Within LDA, ordered VS$_{1.5}$Se$_{0.5}$ (space group No. 164) (remark: doubtful: it includes the strain energy of another functional's geometry) is found to have an energy relative to the P3m1 ordering of 0.975 meV/atom.
Within revPBE, ordered Si$_{0.5}$Ge$_{0.5}$ (space group No. 194) (remark: doubtful) is found to have a near-Fermi-level density of states (DOS, window half-width ≈ 0.2 eV) of 0.350 states/eV per atom.
Y4As2Se3 (space group P-6m2) (on the lattice of Y4As2S3) was studied in r²SCAN, where its mean NN distance equals 2.758 Å and its average nearest-neighbor distance at the 4-coordinate Se site equals 2.690 Å.
wurtzite MgS (+1.6% (0001) biaxial strain, out-of-plane dimension fixed) was studied in PBE, where its calculated VBM–CBM gap equals 3.18 eV.
Sr$_3$PbTi$_2$O$_9$ (space group No. 123) was studied in SevenNet-l3i5 (machine-learned potential), where its V/N equals 13.4 A^3/atom.
ordered Zr$_{0.5}$Ti$_{0.5}$Ge$_{0.5}$Si$_{0.5}$Se$_4$ (space group No. 119) (at p = 10 GPa) was studied in MACE-MPA-0 (machine-learned potential), where its V/N equals 22.9 A^3/atom.
Within PBEsol, ordered Sn$_{0.4}$Ge$_{0.6}$Te (space group No. 12) ((001) in-plane biaxial strain of +1.5%) is found to have a maximum first-shell bond length around germanium of 3.046 Å and a strain along the (001) plane normal of -0.878 %.
AlInO$_3$ (space group No. 161) was studied in PBE, where its V/N equals 10.5 A^3/atom.
Within PBE+D3(BJ), Re1 S8 V2 W1 (space group P-6m2) is found to have a total magnetic moment per atom of 0.12 Bohr magnetons per atom.
CuPt-ordered InGaP2 (space group R3m) was studied in PBE+D3, where its calculated lowest direct bandgap equals 0.502 eV. When it is measured, the band gap is 1.85 eV (CuPt-ordered, 298 K, ordered alloy, smallest gap observed).
Ta$_3$Mo$_3$C$_4$ (space group No. 156) ((0001) in-plane biaxial strain of +1.6%) was studied in PBE, where its V/N equals 12.6 A^3/atom.
Within PBEsol, ordered PtNiGe$_{0.5}$Si$_{1.5}$ (space group No. 6) (-2% [100] uniaxial strain) is found to have a lattice constant a of 5.286 Å, a lattice constant b of 3.498 Å, a lattice constant c of 5.854 Å, a theoretical density of 10.19 g cm⁻³, a mean NN distance of 2.339 Å and a shortest Pt nearest-neighbour distance of 2.368 Å.
Within PBE, HfSiO4 (space group P2) (remark: doubtful) is found to have an orientationally averaged effective hole mass (harmonic average) of 2.872 mₑ.
Within r²SCAN, GaBSb$_2$ (space group No. 12) is found to have a near-Fermi-level density of states (DOS, window half-width ≈ 0.2 eV) of 0.410 states/eV per atom.
Within PBE+D3(BJ), VSn$_3$S$_4$Se$_4$ (space group No. 164) (-1% [1$\bar{1}$00] uniaxial strain) is found to have a total magnetic moment per atom of 0.09 Bohr magnetons per atom.
Within PBE0@PBE, a nanosheet of TlI is found to have a calculated lowest direct bandgap of 4.178 eV.
Within PBEsol, Li2AgCd (space group F-43m) (remark: without LO-TO splitting) is found to have a highest phonon wavenumber at q = 0 (without LO–TO splitting) of 357 cm⁻¹.
Li2InAlTe4 (space group I-4) was studied in PET-MAD-S 1.6 (machine-learned potential), where its V/N equals 31.6 A^3/atom.
A sheet of W2ZrS3Se3 was studied in PBEsol (remark: doubtful), where its ionisation energy equals 5.70 eV.
In2Ga2SbP3 (space group Cmm2) was studied in MACE-MPA-0+D3(BJ) (machine-learned potential), where its V/N equals 25.0 A^3/atom.
Within PW91, ordered In$_{0.5}$Al$_{0.5}$As$_{0.5}$Sb$_{0.5}$ (space group No. 25) is found to have a wavenumber of the lowest-lying optical phonon at the Brillouin zone centre (negative if imaginary) of 55.73 cm⁻¹.
ordered PbSn$_{0.5}$Ge$_{0.5}$ (space group No. 115) (-2% [110] uniaxial strain) was studied in LDA, where its near-Fermi-level density of states (DOS, window half-width ≈ 0.2 eV) equals 0.138 states/eV per atom, its E(ε) − E(0) equals 1.563 meV/atom and its axial stress under uniaxial loading (tensile positive) equals -0.769 GPa.
Within Vashishta (force field), SiO$_2$ (space group No. 56) ((100) in-plane biaxial strain of +2%) is found to have a V/N of 13.9 A^3/atom. When unstrained SiO2 (P3221) is measured, the volume is 12.56 Å³/atom (diffraction).
HfV$_3$Si$_3$Ge (space group No. 6) was studied in PET-OMat-S (machine-learned potential) (remark: without LO-TO splitting), where its highest phonon wavenumber at q = 0 (without LO–TO splitting) equals 461 cm⁻¹.
Within SevenNet-l3i5 (machine-learned potential), LiAg$_2$ (space group No. 10) (+1.5% [010] uniaxial strain) (remark: without LO-TO splitting) is found to have a highest phonon wavenumber at q = 0 (without LO–TO splitting) of 353 cm⁻¹.
Within PBEsol, AuCd$_3$ (space group No. 221) ((001) in-plane biaxial strain of +1.6%) is found to have a calculated VBM–CBM gap of 0.00 eV.
ordered Ba$_{0.5}$Ca$_{0.5}$MnO$_3$ (space group No. 123) was studied in SCAN (remark: not the ground state), where its total magnetic moment per atom equals 0.60 Bohr magnetons per atom.
Fe2ZrSi2 (space group I4/mmm) (+2.4% biaxial strain in the (001) plane) was studied in PBE, where its V/N equals 14.2 A^3/atom.
ZrMoS4 (space group P-6m2) (-0.8% uniaxial strain along [0001]) was studied in PW91 (remark: doubtful), where its near-Fermi-level density of states (DOS, window half-width ≈ 0.2 eV) equals 0.172 states/eV per atom.
CaMgNb$_2$P$_4$ (space group No. 123) was studied in PBEsol (remark: doubtful: it includes the strain energy of another functional's geometry), where its formation energy equals -0.66 eV per atom.
ZrMoN$_2$ (space group No. 166) (+3% [1$\bar{1}$00] uniaxial strain) was studied in LDA, where its near-Fermi-level density of states (DOS, window half-width ≈ 0.2 eV) equals 0.595 states/eV per atom and its average Fermi velocity equals 4.095 10⁵ m/s.
ordered Sn$_{0.25}$Si$_{0.25}$Ge$_{0.5}$O$_2$ (space group No. 15) was studied in PBE, where its formation energy equals -1.78 eV per atom.